* monoclinic Cu$_{2}$GeS$_{3}$: B3LYP lattice constant a 6.578 Å, unit-cell parameter b 11.520 Å, length of lattice vector c 6.571 Å, unit cell parameter beta 108.44 degrees; vs observed: a = 6.439, b = 11.307, c = 6.42 Å (polycrystal, powder XRD, on the paper's own axes)
* Cd$_{2}$SrSb$_{2}$ (P$\bar{3}$m1, trigonal): vdW-DF2 atomic volume 34.4 Å³/atom; vs observed: volume 30.04 Å³/atom (diffraction)
* orthorhombic perovskite FeSmO$_{3}$: rVV10 (remark: 4f moments left out) site-resolved spin magnetic moment of Fe 3.50 μ_B; vs observed: ordered moment 3.692 μB (single crystal, for Fe, single-crystal neutron diffraction at 300 K)
* TbPO$_{4}$ (I4$_{1}$/amd, tetragonal): AM05 atomic volume 12.1 Å³/atom; vs observed: volume 12.19 Å³/atom (diffraction)
* half-Heusler SnPdHf: LAK lattice constant a 6.417 Å; vs observed: a = 6.299 Å (diffraction)
* CdSiP$_{2}$ (I$\bar{4}$2d, tetragonal): PBE+D3 (remark: without LO-TO splitting) top zone-centre optical mode 484 cm⁻¹
* YbTe (Fm$\bar{3}$m, cubic): vdW-DF3-opt2 C$_{33}$ 118 GPa, C$_{44}$ 19.7 GPa, C$_{66}$ 19.7 GPa
* MnCsBr$_{3}$ (P6$_{3}$/mmc, hexagonal): DFT-HSE06 (remark: in its own antiferromagnetic order) net magnetization 0.00 μB per atom
* A15 Mo3Al (Pm-3n): SCAN formation energy -0.26 eV atom⁻¹
* TiBe12 (I4/mmm): RPBE isotropic shear modulus 129 GPa, polycrystalline elastic modulus E 286 GPa, ν$_{iso}$ 0.107, C$_{11}$ 339 GPa, C$_{12}$ -1.1 GPa, C$_{13}$ 34.1 GPa; vs observed: shear modulus 128 GPa (D2b), Young's modulus 282 GPa (D2b), Poisson's ratio 0.099 (D2b)
* Cs2CuNbSe4 (Fddd): PBE+D3 atomic volume 32.8 Å³/atom; vs observed: volume 33.39 Å³/atom (293 K, diffraction)
* rhombohedral Bi2Te3 (R-3m): revTPSS, Reuss's bound, as under hydrostatic pressure bulk modulus B 22 GPa; vs observed: bulk modulus 28.1 GPa (powder, equation-of-state fit below 3.2 GPa)
* geikielite (TiMgO$_{3}$) (R$\bar{3}$, rhombohedral): BLYP NAC-corrected ω$_{max}$ at Γ 767 cm⁻¹
* wurtzite AlN (P6$_{3}$mc, hexagonal): PBE0 (remark: of the electrons alone, at long wavelengths) refraction index 2.03, optical birefringence 0.0434; vs observed: refractive index 2.2 (wurtzite, 300 K)
* chalcopyrite GaAgTe$_{2}$: r2SCAN-L atomic volume 31.1 Å³/atom; vs observed: volume 29.51 Å³/atom (diffraction)
* VLaI$_{5}$O$_{16}$ (P2$_{1}$/c, monoclinic): MS2 site-resolved spin magnetic moment of V 0.70 μ_B